Simulation summary

## TiVO3 [R-3]
r2SCAN results
calculated smallest valence-to-conduction band separation at the same k-point: 0.78 eV

## BOsZr [P6̄2m]
r2SCAN results
ΔH_f: -0.70 eV/atom

## RbTlO2 [R-3m]
r2SCAN results
cell volume per atom: 16.8 Å³ per atom

## Au₂Cd₂Sr [I4/mmm]
r2SCAN results
net magnetization: 0.00 Bohr magnetons per atom

## BaHgPb [P6̄m2]
r2SCAN results
cell volume per atom: 33.8 Å³ per atom

## AgAuSe3 [C2/c]
r2SCAN+rVV10 results
first-step O₂ uptake by mass: 5.9 %

## B₂C₂Sc [Pbam]
PBE results
ρ_calc: 3.25 g/cm^3
atomization energy per atom: 6.93 eV/atom
density of states at the Fermi energy: 0.20 per eV per atom
expt.: density 3.35 g/cm³ (from unit cell)

## F₆KNbV [Pmmm]
r2SCAN+U+rVV10 results
ρ_calc: 3.47 g/cm^3
formation energy ΔE_cp relative to the most competing phases: 133 meV/atom

## As₂NiRbV [P4/nmm]
r2SCAN results
ρ_calc: 5.04 g/cm^3
formation energy ΔE_cp relative to the most competing phases: 52 meV/atom
atomization energy per atom: 3.67 eV/atom
density of states at the Fermi energy: 0.41 per eV per atom

## Ho₂S₃ (diholmium trisulfide) [Pnma]
PBE results
ρ_calc: 6.63 g/cm^3
formation energy ΔE_cp relative to the most competing phases: 22 meV/atom
expt.: Ho2S3 (δ, P21/m): density 6.06 g/cm³

## ScCrO₃ (scandium chromite) [R3c]
r2SCAN+U results
maximum altermagnetic spin splitting: 0.14 eV
energy by which the lowest altermagnetic ordering is favored over its best non-AM competitor: 0.0 meV per magnetic atom

## Be₆Cr₂Sc [R3̄m]
r2SCAN results
bulk modulus: 109 GPa

## Cl₆CuFe [P2/c]
r2SCAN+rVV10 results
cell volume per atom: 22.4 Å³ per atom

## C₄N₄S [P1̄]
r2SCAN+D4 results
net magnetization: 0.00 Bohr magnetons per atom

## Ni3B4 [Immm]
r2SCAN results
cell volume per atom: 7.8 Å³ per atom

## AsBe₄KSe₃ [Amm2]
HSE06 results
calculated smallest valence-to-conduction band separation at the same k-point: 3.09 eV

## FePRu [Pnma]
r2SCAN results
cell volume per atom: 11.8 Å³ per atom

## CaCo₄O₅ [Pnnm]
r2SCAN+U results
ΔH_f: -1.59 eV/atom

## BeLuPt [P6₃/mmc]
r2SCAN results
bulk modulus: 119 GPa

## MoRhSi [Pnma]
r2SCAN results
calculated E_g: 0.00 eV

## Au₂Ba₂BiK [P3̄m1]
r2SCAN+rVV10 results
ρ_calc: 7.66 g/cm^3
formation energy ΔE_cp relative to the most competing phases: 88 meV/atom
atomization energy per atom: 3.36 eV/atom
density of states at the Fermi energy: 0.03 per eV per atom

## CdSb₂ [I4₁22]
r2SCAN+rVV10 results
modulus of rigidity: 16 GPa
elastic modulus: 41 GPa

## Sr3InGeI5 [P3m1]
HSE06 results
calculated E_g: 0.85 eV

## ClFO₃Si₂ [P1]
r2SCAN+rVV10 results
E_exfol: 6.9 meV/Å^2

## BaTiSe3 [P63/mmc]
r2SCAN results
ΔH_f: -1.75 eV/atom

## As₂Co₂La [I4/mmm]
PBE results
ΔH_f: -0.75 eV/atom

## La₂O₂Te (lanthanum oxytelluride) [P3̄m1]
r2SCAN results
cell volume per atom: 22.7 Å³ per atom
expt.: La2O2Te (I4/mmm): volume 22.13 Å³/atom (diffraction)

## TlTaWO6 [Ima2]
HSE06 results
calculated E_g: 4.76 eV

## CrF₄V [P2₁/c]
r2SCAN+U results
cell volume per atom: 11.7 Å³ per atom

## ordered InSb₀.₅As₀.₅ [P4̄m2]
HSE06+D3 results
ΔH_f: -0.18 eV/atom

## Gd2Mg15 [R-3m]
PBE results
max. atomic moment: 7.15 μB
magnetization: 0.00 T
magnitude of the spin polarization at the Fermi level: 0.0 %
energy of the lowest non-ferromagnetic order relative to the ferromagnetic state: -11 meV per magnetic atom

## D023 TiAl3 [I4/mmm]
r2SCAN results
cell volume per atom: 15.6 Å³ per atom